Calculated properties

1. CuPN2 [I-42d], -3.6% uniaxial strain along [001]: r2SCAN cell length a 4.526 Å, lattice parameter c 7.415 Å, mass density 5.359 g/cc, nearest-neighbor distance averaged over all atoms 1.758 Å, smallest first-neighbour distance of copper 2.107 Å, longest center-to-vertex distance in the Cu coordination polyhedron 2.107 Å; vs expt.: unstrained CuPN2 (I-42d): a = 4.503, c = 7.616 Å (powder X-ray diffraction)
2. Ca$_3$Li$_2$Sr [P4mm, No. 99]: r2SCAN E$_f$ 0.01 eV atom⁻¹
3. CdSr$_4$ [Pm-3m, No. 221]: LDA density of states within about 0.2 eV of the Fermi energy 1.472 states/eV per atom
4. orthorhombic Cs₂RbKH₄ [Cmmm, No. 65]: HSE06 bulk modulus K 11 GPa
5. c-O$_2$Zr: r2SCAN average volume per atom 11.0 Å³/atom; vs expt.: volume 10.99 Å³/atom (diffraction)
6. InAlN2 [P3m1], at 2 GPa: PBEsol average volume per atom 12.7 Å³/atom
7. BBrO$_3$Sn$_2$ [P321, No. 150], on the lattice of Pb2BO3Br: r2SCAN computed minimum direct band gap 3.124 eV
8. FeAl2Si [P63/mmc]: WC computed electronic band gap 0.00 eV